DFT results

## Pt2SiGe3 (space group P3m1), on the lattice of Sn2SiGe3
HSE results
remark: doubtful: a control may not isolate what it is meant to, or may not be quite as described; without LO-TO splitting
top zone-centre optical mode: 362 cm⁻¹

## TaTe2H (space group R3m)
MACE-MPA-0+D3(BJ) (machine-learned potential) results
remark: without LO-TO splitting
top zone-centre optical mode: 964 cm⁻¹

## MgZn3S2Se2 (space group R-3m)
r²SCAN results
remark: without LO-TO splitting
top zone-centre optical mode: 325 cm⁻¹

## Rb2Cs2OBr2 (space group I4/mmm)
BLYP+D3 results
remark: without LO-TO splitting
top zone-centre optical mode: 155 cm⁻¹

## GaSbTeO6 (space group P312)
r²SCAN results
remark: without LO-TO splitting
top zone-centre optical mode: 669 cm⁻¹

## tungsten digermanide (space group I4/mmm), -0.75% uniaxial strain along [100]
GGA-PBEsol results
remark: without LO-TO splitting
top zone-centre optical mode: 269 cm⁻¹

## Ga2AlP3 (space group I-4m2), at 3 GPa
r²SCAN results
remark: without LO-TO splitting
top zone-centre optical mode: 470 cm⁻¹

## bromine (space group Fmmm), at 2 GPa
rVV10 results
remark: without LO-TO splitting
top zone-centre optical mode: 215 cm⁻¹
experiment: Br (Cmce) at ambient pressure: highest zone-centre phonon 302 cm⁻¹ (Raman spectroscopy)